First-principles data

Task: estimate the r2SCAN result for C2Sc3Ti (P63/mmc).
Answer: formation enthalpy -0.55 eV/atom

Q: What does r²SCAN+U give for AgCu24Dy4Na3O32 (Im-3)?
A: The volumetric mass density is 6.96 g/cm^3.

Q: What does r²SCAN+rVV10 give for yttrium zirconate (Fd-3m)?
A: The G-modulus is 98 GPa and the Young's modulus is 248 GPa.

Q: What does r2SCAN give for a half-Heusler GePtTi(331) slab (F-43m) (remark: may be polar)?
A: The surface energy σ is 2.09 J/m².

Q: What does r²SCAN+U+rVV10 give for Cu2Si3O7 (Cmc21)?
A: The computed lowest direct bandgap is 2.62 eV.

Q: What does a search for surface states (r²SCAN) give for strontium dialuminate (C2/c) (remark: may differ on a face or cut of like energy)?
A: The computed total extent of surface states into the band gap is 0.65 eV, the computed energy by which filled surface states extend into the bandgap is 0.07 eV and the computed energy depth to which empty surface states extend into the bandgap is 0.58 eV.

Task: estimate the r²SCAN+rVV10 result for AuF8Ga (P-1).
Answer: magnetic moment per atom 0.00 Bohr magnetons per atom

Q: What does r2SCAN give for FeNiSi4 (I41/amd)?
A: The volumetric mass density is 4.93 g/cm^3, the decomposition energy ΔE_d (compound minus competing phases) is 25 meV/atom, the cohesive energy (E_coh) is 4.96 eV/atom and the density of states at the Fermi energy is 0.32 per eV per atom.

Q: What does r2SCAN give for NiMoN2 (P63/mmc)?
A: The magnetic moment per atom is 0.00 Bohr magnetons per atom.

Task: estimate the r²SCAN+rVV10 result for Ag18Ba3Rb2 (R-3m).
Answer: G-modulus 13 GPa and Young's modulus 36 GPa

Task: estimate the r²SCAN+rVV10 result for RuTeTi (F-43m).
Answer: volumetric mass density 8.15 g/cm^3, decomposition energy ΔE_d (compound minus competing phases) 42 meV/atom and cohesive energy (E_coh) 5.39 eV/atom

Task: estimate the r2SCAN result for L12 AgPt3.
Answer: mean atomic volume 15.6 Å³ per atom
In the lab, AgPt3 (Pm-3m) shows a volume of 14.83 Å³/atom (diffraction).

Q: What does r2SCAN give for Zr2Co3Al (P63/mmc)?
A: The formation enthalpy is -0.33 eV/atom.

Q: What does r2SCAN give for F9MgSn2 (P-1)?
A: The magnetic moment per atom is 0.00 Bohr magnetons per atom.

Q: What does G0W0 from r²SCAN give for I5Pb2Rb (I4/mcm) (against: water)?
A: The quasi-particle gap from single-shot GW is 3.31 eV.

Task: estimate the r2SCAN result for O6Sc3Y (P21/m).
Answer: magnetic moment per atom 0.00 Bohr magnetons per atom